DFT results

crystal & space group & experiment & functional & remark & formation enthalpy [eV atom⁻¹] \\
\hline
InAlO3 & R32 & - & PBEsol & - & -2.39 \\
YAgSTe & Pmm2 & - & SCAN & - & -1.23 \\
Mg-Au compound Mg₅Au & R32 & - & MS2 & doubtful: it includes the strain energy of another functional's geometry & -0.20 \\
MgSiO₃ & R32 & MgSiO3 (Pbca): formation enthalpy = -1546 kJ/mol, or -3.204 eV/atom (298.15 K, critical evaluation of calorimetric and phase-equilibrium data) & r2SCAN & doubtful: it includes the strain energy of another functional's geometry & -2.90 \\